Computed values

Calculations on CsCuPSe₂Te (space group P2₁/c) with hybrid DFT (HSE06) yield a theoretical least direct gap of 2.20 eV and a theoretical band gap with spin-orbit coupling of 1.95 eV.

Calculations on AlNb₃O₆ (space group P6₃22) with hybrid DFT (HSE06) yield a theoretical least direct gap of 2.35 eV, a density of 6.15 g/cm³ and an energy above competing phases of 59 meV/atom.

With hybrid DFT (HSE06), we obtain for AgBaCuSiTe₄ (space group I4̄) a theoretical least direct gap of 1.08 eV.

Calculations on Ga₃HfN₅Zn (space group R3m) with hybrid DFT (HSE06) yield a theoretical least direct gap of 3.30 eV.

Calculations on MgGa2GeP4 (space group I-42m) with hybrid DFT (HSE06) yield a theoretical least direct gap of 2.22 eV, a density of 3.53 g/cm³ and an energy above competing phases of 17 meV/atom.

With hybrid DFT (HSE06), we obtain for GaInRb₂Te₄ (space group I4̄2m) a theoretical least direct gap of 2.00 eV.

Calculations on magnesium dibromide (space group P4₂/mnm) with hybrid DFT (HSE06) yield a theoretical least direct gap of 4.41 eV, a density of 3.76 g/cm³ and an energy above competing phases of 69 meV/atom. In the lab, MgBr2 (P-3m1) shows a band gap of 8.2 eV and a density of 3720 kg/m³ (298 K).

With r²SCANh, we obtain for Ga₄GeTe₄ (space group Cc) a theoretical least direct gap of 1.58 eV and a density of 5.42 g/cm³.

With hybrid DFT (HSE06), we obtain for As₂BeGe (space group Pmc2₁) a theoretical least direct gap of 1.13 eV and a theoretical band gap with spin-orbit coupling of 0.56 eV.

With hybrid DFT (HSE06), we obtain for Hg₂KMo₂NbSe₄Te₂ (space group Amm2) a theoretical least direct gap of 1.13 eV.

Calculations on BiLa₃O₄TeTh (space group P4mm) with hybrid DFT (HSE06) yield a theoretical least direct gap of 0.79 eV and a density of 7.85 g/cm³.

With HSE06+D3, we obtain for strontium acetylide (space group Cmce) a theoretical least direct gap of 3.08 eV, a density of 3.36 g/cm³ and an energy above competing phases of 71 meV/atom. In experiments on SrC2 (I4/mmm), the density is 3.19 g/cm³ (pycnometry).

Calculations on H₄MgRb₂ (space group I4/mmm) with hybrid DFT (HSE06) yield a theoretical least direct gap of 4.64 eV, a density of 2.71 g/cm³ and an energy above competing phases of -7 meV/atom.

Calculations on CaCrFKO₄ (space group Pna2₁) with hybrid DFT (HSE06) yield a theoretical least direct gap of 4.52 eV.

Calculations on LiMoO₂ (space group P1̄) with hybrid DFT (HSE06) yield a theoretical least direct gap of 2.05 eV and an energy above competing phases of -15 meV/atom.

With hybrid DFT (HSE06), we obtain for Te₂TlTm (space group R3̄m) (remark: 4f levels left out) a theoretical least direct gap of 2.07 eV and a theoretical band gap with spin-orbit coupling of 0.85 eV.

With hybrid DFT (HSE06), we obtain for Br₃CsInO₄Re (space group P1) a theoretical least direct gap of 4.56 eV, a theoretical band gap with spin-orbit coupling of 4.44 eV, a density of 3.70 g/cm³ and an energy above competing phases of -7 meV/atom.

With r²SCAN+U, we obtain for barium monoferrite (space group P2₁/c) a theoretical least direct gap of 3.54 eV.

Calculations on Th3As4 (space group I-43d) with hybrid DFT (HSE06) yield a theoretical least direct gap of 0.78 eV, a density of 9.52 g/cm³ and an energy above competing phases of -113 meV/atom. When it is measured, the band gap is 0.43 eV (experimental value quoted from the Gmelin handbook).

With hybrid DFT (HSE06), we obtain for calcium perrhenate (space group P2₁3) a theoretical least direct gap of 5.88 eV.

Calculations on H₄Mg₃O (space group R3̄m) with hybrid DFT (HSE06) yield a theoretical least direct gap of 5.40 eV.

Calculations on C₄Mg₅W (space group Pmmn) with r²SCANh yield a theoretical least direct gap of 2.17 eV, a theoretical band gap with spin-orbit coupling of 2.16 eV, a density of 4.29 g/cm³ and an energy above competing phases of 107 meV/atom.

Calculations on La₃Mo₄O₁₂ (space group P1) with r²SCAN+U yield a theoretical least direct gap of 1.08 eV.

Calculations on GeTc2O6 (space group P-31m) with hybrid DFT (HSE06) yield a theoretical least direct gap of 2.93 eV and a theoretical band gap with spin-orbit coupling of 2.87 eV.